Simulation summary

Task: estimate the r2SCAN result for LiEu2In [Fm-3m].
Answer: maximum local magnetic moment 6.97 μ_B, magnetization 0.00 T, spin polarization ratio at the Fermi energy (absolute value) 0.0 % and FM stabilisation energy against the most favourable competing order -36.4 meV per magnetic atom

Q: What does PBEsol give for Th2Pd2Sn [No. 127]?
A: The magnetic moment is 0.00 μB per atom.

Q: What does HSE06 give for Na2GeTeO6 [No. 146]?
A: The theoretical VBM–CBM gap is 5.01 eV.

Q: What does r2SCAN give for LaScSi [No. 139]?
A: The G is 43.1 GPa and the Young's modulus of elasticity is 106 GPa.

Task: estimate the r2SCAN result for NaBiCu2O4 [No. 129].
Answer: theoretical direct gap Eg^dir 0.75 eV

Task: estimate the r2SCAN+rVV10, quasi-harmonic to first order result for KOH·2H2O [No. 99].
Answer: r²SCAN orientation-averaged coefficient of linear thermal expansion at 300 K 45.5 ×10⁻⁶ K⁻¹ and average Grüneisen parameter at 300 K (r2SCAN) 1.27

Q: What does r2SCAN give for LuTiSi [P4/nmm]?
A: The cell volume per atom is 19.5 Å3/atom.

Q: What does r2SCAN give for Cs2IrH5 [No. 123]?
A: The magnetic moment is 0.00 μB per atom.

Task: estimate the r2SCAN+U result for ArFeF4 [No. 14].
Answer: formation energy -1.74 eV atom⁻¹

Q: What does HSE06 give for Ba4S3Cl2 [Cmcm]?
A: The theoretical VBM–CBM gap is 3.23 eV.

Task: estimate the r2SCAN result for scandium monochloride [No. 166].
Answer: magnetic moment 0.42 μB per atom

Task: estimate the rev-vdW-DF2 result for NaGeP [No. 186].
Answer: ρ 3.22 g/cc and formation energy with respect to competing phases -25 meV/atom

Q: What does r2SCAN give for RbAgSe [No. 194]?
A: The cell volume per atom is 29.7 Å3/atom.

Task: estimate the PBEsol result for MnSn2F6 [No. 14].
Answer: formation energy -2.21 eV atom⁻¹

Task: estimate the r2SCAN result for PdTlPb6 [No. 87].
Answer: magnetic moment 0.00 μB per atom

Task: estimate the r2SCAN result for MgMn2Zn [No. 216].
Answer: ρ 5.39 g/cc, formation energy with respect to competing phases 40 meV/atom, cohesive energy 2.45 eV atom⁻¹ and total density of states (TDOS) at EF 0.47 per eV per atom

Q: What does r2SCANh give for cubic rubidium niobate?
A: The cell volume per atom is 13.1 Å3/atom.
In experiments on RbNbO3 (P-1), the volume is 17.27 Å³/atom (diffraction).

Q: What does r2SCAN give for magnesium hexafluorostannate [No. 148]?
A: The formation energy is -3.17 eV atom⁻¹.

Q: What does r2SCAN+rVV10 give for Mn5FeAl2 [P-4m2]?
A: The ρ is 6.16 g/cc, the cohesive energy is 3.89 eV atom⁻¹ and the total density of states (TDOS) at EF is 0.534 per eV per atom.

Task: estimate the r2SCAN result for Li4EuYbO4 [No. 164].
Answer: formation energy -2.36 eV atom⁻¹

Task: estimate the r2SCAN result for Sc2Co2Pb [P4/mbm] (no spin).
Answer: bulk modulus B0 104 GPa

Task: estimate the r2SCAN result for ZnBeS2 [F-43m].
Answer: magnetic moment 0.00 μB per atom

Task: estimate the r2SCAN result for cesium calcium chloride [No. 194].
Answer: formation energy -2.57 eV atom⁻¹

Q: What does r2SCAN+rVV10 give for CrOF [No. 29]?
A: The ρ is 4.71 g/cc, the formation energy with respect to competing phases is 63 meV/atom and the cohesive energy is 5.21 eV atom⁻¹.

Q: What does r2SCAN+rVV10 give for NaMn2AsTe [No. 10]?
A: The formation energy is -0.63 eV atom⁻¹.

Task: estimate the r2SCAN result for MnCuAu [No. 62].
Answer: formation energy -0.18 eV atom⁻¹

Task: estimate the HSE06 result for LuBi2O4Br [No. 123].
Answer: theoretical VBM–CBM gap 2.32 eV

Task: estimate the r2SCAN result for HfSCl [No. 59].
Answer: formation energy -1.87 eV atom⁻¹

Q: What does PBE give for Mg3W2B10 [No. 65]?
A: The theoretical VBM–CBM gap is 0.00 eV.

Task: estimate the HSE06 result for Zn2GeS4 [I-42m].
Answer: theoretical direct gap Eg^dir 3.62 eV

Task: estimate the r2SCAN result for inverse Heusler Fe2RuSi.
Answer: magnetic moment 1.30 μB per atom
Measurements on Fe2RuSi (Fm-3m) find a saturation moment per atom of 1.218 μB (saturation magnetization at 5 K).

Q: What does a fit to the RPA's screening (on r2SCAN's bands) give for BiTeF [No. 186]?
A: The range-separation parameter is 1.16 Å⁻¹.